DFT results

GeSi7 (R3), As substituting for Si (site 1 of 3), under -1.5% of biaxial strain in the (0001) plane ({111} on the underlying cubic axes), 1 in 28 | DFT-PBEsol | electronic DOS in a window of about ±0.4 eV centered on the Fermi energy: 0.196 states/eV per atom
zinc-blende Si0.5Ge0.5 (110) surface, 3.9 Å film, hydrogen-capped | PBE+D2 (remark: doubtful: it includes the strain energy of another functional's geometry) | γ (relative to bulk and molecular H2): 0.370 J/m2
rhombohedral Zn2PI (R3m), two-dimensional (2D) nanosheet, 1 layer | PBE+D3(BJ) | ΔEf: -0.3 eV per atom
cubic HgTe (110) surface (F-43m), 4.6 Å film | DFT-HSE06 | ionisation energy: 5.4 eV [experimental value: HgTe (F-43m): ionisation energy = 5.5 eV (photoelectric threshold)]
cubic Si4Ge3C (P-43m), substitutional Pb on the Ge site (Pb_Ge), 1 in 12 | PBE+D3(BJ) | electronic DOS in a window of about ±0.4 eV centered on the Fermi energy: 0.136 states/eV per atom
tetragonal LaSi2NbO8 (I-4m2) | DFT-PBEsol | ΔEf: -2.9 eV per atom
trigonal TiCrSe2 (10-10) surface (P-3m1), 6.4 Å film | DFT-PBE | surface energy: 0.4 J/m2
FeMo2 (P-3m1) | PW91 | electronic DOS in a window of about ±0.2 eV centered on the Fermi energy: 0.681 states/eV per atom | mean Fermi speed: 4.988 10⁵ m/s | spin polarization near EF: 16.41 % | maximum local spin moment: 2.462 Bohr magnetons
orthorhombic Ge3Si2C (Imm2) | DFT-PBE | electronic DOS in a window of about ±0.2 eV centered on the Fermi energy: 0.092 states/eV per atom
fluorite-type LaH2 (110) surface (Fm-3m), 9.9 Å film | WC | electronic DOS in a window of about ±0.2 eV centered on the Fermi energy: 0.303 states/eV per atom
rhombohedral CoFe (11-20) surface (R-3m), 7.6 Å film | DFT-PBE | average nearest-neighbour interatomic distance: 2.423 Å | film thickness t from the outermost nuclear positions: 6.339 Å | shortest interatomic distance: 2.366 Å
monoclinic GeSnSiN4 (Cm) | PET-OMat-S (machine-learned potential) | ΔEf: -0.2 eV per atom
tetragonal Ru2Cu3Al5 (P4/mmm), substitutional Zn on the Al site (Zn_Al) (next to 6 Al and 8 Ru), 1 in 20 | DFT (LDA) (remark: doubtful: it includes the strain energy of another functional's geometry) | energy of substitution: 1.6 eV
4H-Ge (0001) surface, 6.6 Å film, hydrogen-capped | vdW-DF-C09 | conduction band minimum below the vacuum level: 3.8 eV
WMoO6 (P4/n), neutral Mo-on-W antisite, 32-atom cell | DFT-r2SCAN | mean radial displacement of the defect's first coordination shell (positive outward): -0.008 Å | maximum host-atom displacement Δr_max: 0.017 Å
ScP, thin (001)-oriented layer, about 11 Å thick, with Ti for the outermost Sc | DFT-PBE | average nearest-neighbour interatomic distance: 2.498 Å | thickness between the outermost atoms: 7.952 Å | first-neighbor distance from a substitutional site to the film's host atoms: 2.353 Å
SrMg2FeH8 (P-3m1), neutral Li interstitial, 36-atom cell, from the pure elements | DFT-PBE | energy of formation: 0.7 eV
Ag2CuSn (P21/m), (010) surface, 9.1 Å film | DFT-PBEsol | surface energy: 0.8 J/m2
cubic Ca6SnPbO2 (Fm-3m) | DFT-r2SCAN | average volume per atom: 23 Å³/atom
rhombohedral ordered ScAl0.5Ga0.5O3 (R3) | DFT-PBEsol | ε(0): 16
Mo (Im-3m), (001) surface, 6.3 Å film | DFT (LDA) (remark: doubtful: it includes the strain energy of another functional's geometry) | surface energy: 3.8 J/m2 [experimental value: Mo (bcc, Im-3m): mean surface energy = 2.2 J/m²]
Ge3Si (P63mc), (10-10) surface, 3.4 Å film, hydrogen-capped | DFT (LDA) | ionisation energy: 4.9 eV
MoRuSi (F-43m), (110) surface, 10.2 Å film | DFT-PBEsol | electronic DOS in a window of about ±0.2 eV centered on the Fermi energy: 0.648 states/eV per atom
AlInGa4As6 (Cm) | PBEsol+D3(BJ) (remark: doubtful: it includes the strain energy of another functional's geometry) | ΔEf: -0.3 eV per atom
monoclinic GaTe, two-dimensional (2D) nanosheet, 1 layer | PBE+D3(BJ) (remark: doubtful: the k-mesh, or the interpolation on it, may be too coarse) | calculated energy gap: 1.2 eV [experimental value: GaTe (C2/m): band gap = 1.67 eV (nanostructure, 4 layers, room-temperature photoluminescence peak)]
monoclinic ordered Ga0.5Al0.5N (010) surface (Cm), 6.3 Å film | DFT-PBEsol | average nearest-neighbour interatomic distance: 1.842 Å | film thickness t from the outermost nuclear positions: 4.796 Å | shortest interatomic distance: 1.789 Å
hexagonal PdSe (10-10) surface (P6_3/mmc), 9.9 Å film | PW91 | work function: 5.2 eV
monoclinic ordered Sn0.5Si2Ge1.5C (Cm) | r2SCAN+SOC | electronic DOS in a window of about ±0.4 eV centered on the Fermi energy: 0.046 states/eV per atom
trigonal MnCoNi (P3m1) | MEAM (force field) | bulk modulus B0: 182 GPa
tetragonal Na2BrF (110) surface (P4/mmm), 8.4 Å film | HSE06@PBE | conduction band minimum below the vacuum level: 1.8 eV
Al2NP (P3m1), neutral N-on-P antisite, 36-atom cell, from the pure elements | DFT-r2SCAN (remark: doubtful: it includes the strain energy of another functional's geometry) | energy of formation: -2.1 eV
TlAs, thin (110)-oriented layer, about 9 Å thick, with Bi for the outermost As | PBE+D3(BJ) | electronic DOS in a window of about ±0.2 eV centered on the Fermi energy: 0.167 states/eV per atom